DFT results

We ran PET-OMat-S (machine-learned potential) on GeTe₂ (space group Pa-3) (cell parameters taken from PbTe₂) and found that its VRH shear modulus G is 10.25 GPa, its Hill Young's modulus EH is 24.08 GPa, its elastic tensor component C11 is 26.92 GPa, its elastic tensor component C12 is 5.07 GPa, its elastic tensor component C44 is 9.81 GPa and its νH is 0.175.
When HfTi₂Se₆ (space group C2/m) ((001)-plane biaxial strain: -2.4%) is calculated with DFT (r2SCAN), the density of states within about 0.2 eV of the Fermi energy is 0.074 states/eV per atom, the energy relative to the unstrained structure is 7.152 meV atom⁻¹ and the avg. in-plane stress (+ = tension) is -1.917 GPa.
We ran vdW-DF-cx on Sc₆RuTe₂ (space group P-62m) and found that its calculated band gap Eg is 0.00 eV.
We ran DFT-LDA on Sc₆Ru₃Au₂ (space group Immm) and found that its average volume per atom is 17.5 A^3/atom.
When BaBi2HfO6 (space group R3) is calculated with mBJ (remark: doubtful), the hole effective mass (harmonic mean over directions) is 2.132 m_0.
We ran r2SCAN+D3(BJ) on C₆H₁₆O₁₄ (space group P-1) and found that its average volume per atom is 7.2 A^3/atom. Measurements on it find a volume of 7.50 Å³/atom (295 K, diffraction).
We ran GAM on Ta2GaC MAX phase (space group P63/mmc) (+2% biaxial strain in the (0001) plane, other dimensions held) and found that its density of states within about 0.2 eV of the Fermi energy is 0.368 states/eV per atom, its energy relative to the unstrained structure is 15.47 meV atom⁻¹ and its avg. in-plane stress (+ = tension) is 8.672 GPa.
When CI₄ (space group I-42m) (under uniaxial strain of -0.8% in the [110] direction) is calculated with B3LYP, the calculated minimum vertical band gap is 2.405 eV.
When C₃₂H₃₀O₈S₂ (space group P-1) (under 1.5 GPa) is calculated with r2SCAN+D3(BJ) (remark: doubtful: the cell isn't fully relaxed), the lowest optical phonon frequency at Γ (imaginary shown as negative) is 43.33 1/cm.
We ran PET-OMat-S (machine-learned potential) on HfAu5 (space group Cmmm) and found that its VRH shear modulus G is 22.93 GPa, its Hill Young's modulus EH is 65.11 GPa, its νH is 0.420, its polycrystalline longitudinal sound velocity is 3.080 km s⁻¹, its transverse wave speed cT in a polycrystalline solid is 1.144 km s⁻¹ and its Debye temperature derived from elastic moduli is 146.5 K.
When Sc4PdPtAl2 (space group Pmm2) is calculated with DFT (r2SCAN), the density of states within about 0.2 eV of the Fermi energy is 0.740 states/eV per atom.
When Mg₇S₂Se₂Te₃ (space group R3m) (-2.25% equibiaxial strain in (11-20), other strain components zero) is calculated with DFT (r2SCAN), the energy relative to the unstrained structure is 9.913 meV atom⁻¹ and the avg. in-plane stress (+ = tension) is -2.581 GPa.
When LaAuO₃ (space group Ama2) is calculated with optB88-vdW, the formation energy from the elements is -2.11 eV/atom.
We ran MS1 on K5AgO2Se (space group P4/mmm) (-2% uniaxial strain along [001]) and found that its calculated band gap Eg is 2.00 eV.
We ran SevenNet-l3i5 (machine-learned potential) on SrSnO₃ (space group Imma) ((100)-plane biaxial strain: -1%) and found that its average volume per atom is 13.6 A^3/atom. As measured, unstrained SrSnO3 (Pnma) has a volume of 13.07 Å³/atom (diffraction).
When Rb₂BaIrO₄ (space group I-4m2) (cell parameters taken from K₂BaIrO₄) is calculated with DFT (r2SCAN), the max. atomic spin moment ms is 1.658 μ_B.